Simulation summary

Formula  Symmetry  System  experiment  Theory  Remark  Result
Ba3In2O6  I4/mmm  -  -  r2SCAN+D3(BJ)  -  orientationally averaged electronic relative permittivity εr,∞ 4.236; mean long-wavelength refractive index 2.058
YTlGeBr6  P312  -  -  SOGGA11-X  -  volume 36.6 Å³ per atom
8H-SiC  P63mc  at 4 GPa  SiC (phase not stated) at ambient pressure: static permittivity 10.03  r2SCAN+D4  -  static εr 9.8
V2MoFe  Fm-3m  -  -  HSE06  -  Hill-averaged Poisson ratio 0.282; longitudinal wave velocity of the polycrystalline aggregate 7.103 km s⁻¹; vt (polycrystal) 3.914 km s⁻¹; Debye temperature from elastic wave velocities 556.5 K
In4GaSb3As2  R3m  -  -  N12  -  volume 30.9 Å³ per atom
ScGaAl3As5  Imm2  -  -  r2SCAN+rVV10  doubtful  electron effective mass m* 1.79 m₀
LaZnHfAs3  P2_1/m  -  -  TM  doubtful: it includes the strain energy of another functional's geometry  enthalpy of formation -0.96 eV atom⁻¹
MgTe  F-43m  -  band gap 3.6 eV  TPSSh  -  calculated electronic band gap 3.30 eV
LaRu2GeP  I4mm  -  -  PBEsol  -  room-temperature resistivity 24.5 micro-ohm cm
CuIn3As2Se2  P-4m2  -  -  r2SCAN  -  polycrystalline shear modulus in the Voigt-Reuss-Hill approximation 25.21 GPa; Hill-averaged Young's modulus 65.99 GPa; elastic constant C11 100.0 GPa; elastic constant C12 28.23 GPa; elastic constant C13 46.66 GPa; elastic constant C33 75.26 GPa
Pd5In  R32  -  -  r2SCAN+SOC  -  average DOS within approximately ±0.2 eV of the Fermi level 0.736 states/eV per atom
Mg3CdO4  Imm2  -  -  PBEsol  -  density 4.233 g/cm^3; mean NN distance 2.049 Å; lattice parameter along the a axis 3.574 Å; lattice constant b 8.734 Å; lattice parameter c 6.266 Å; mean bond length between the Cd site and its 5 nearest neighbours 2.213 Å
MgY2Cu  Cmmm  -  -  HSE06  -  average DOS within approximately ±0.4 eV of the Fermi level 0.629 states/eV per atom
MgHg2Cd3S3Te3  P31m  -  -  SevenNet-l3i5 (machine-learned potential)  -  enthalpy of formation -0.48 eV atom⁻¹
LiPF6  Fm-3m  -  -  HSE06  -  min. optical phonon freq. at Γ (imag. as negative) -40.58 cm-1
GaAl3N4  R-3m  (0001) biaxial strain, ε = -1%  Al0.75Ga0.25N (alloy, wurtzite, P63mc): band gap 5.25 eV (film, 300 K, deep-UV photoluminescence)  HSE06  -  calculated lowest direct band-gap energy E_dir 5.505 eV